Computed values

Task: estimate the PBEsol result for Zn$_{3}$S$_{2}$Se (P3m1, No. 156).
Answer: V/N 20 A^3/atom

Task: estimate the r2SCAN result for CaPbScIn (F-43m, No. 216).
Answer: V/N 26 A^3/atom

Task: estimate the vdW-DF2 result for Mo$_{3}$S$_{2}$SeTe$_{3}$ (Cm, No. 8) (at p = 6 GPa).
Answer: V/N 22 A^3/atom

Q: What does r2SCAN+SOC give for ScMgPt$_{2}$Al (I-4m2, No. 119)?
A: The V/N is 18 A^3/atom.

Q: What does r2SCAN give for SrCaCd4Se6 (C2)?
A: The V/N is 25 A^3/atom.

Task: estimate the HSE06 result for HfTiNiSi$_{3}$ (Amm2, No. 38).
Answer: V/N 15 A^3/atom

Q: What does r2SCAN+D3(BJ)-ATM give for YInO3 (Pnma)?
A: The V/N is 13 A^3/atom.
Experimentally, YInO3 (P63cm) has a volume of 13.86 Å³/atom (diffraction).

Task: estimate the GFN1-xTB (tight binding) result for BP (R-3m, No. 166).
Answer: V/N 12 A^3/atom
Measurements on BP (F-43m) find a volume of 11.77 Å³/atom (diffraction).

Task: estimate the PET-OMAD-S+D3(BJ) (machine-learned potential) result for SeO$_{2}$ (Pmc2$_{1}$, No. 26).
Answer: V/N 14 A^3/atom
When SeO2 (P42/mbc) is measured, the volume is 14.75 Å³/atom (286 K, diffraction).

Q: What does PET-OMat-S+D3(BJ) (machine-learned potential) give for Ga$_{3}$PAs$_{2}$ (Pmm2, No. 25)?
A: The V/N is 22 A^3/atom.

Q: What does r2SCAN+D3(BJ)-ATM+SOC give for BaAlAu$_{2}$Ga (I-4m2, No. 119)?
A: The V/N is 23 A^3/atom.

Q: What does BEEF-vdW give for PtSeTe (P-3m1) (-0.75% uniaxial strain along [1-100])?
A: The V/N is 24 A^3/atom.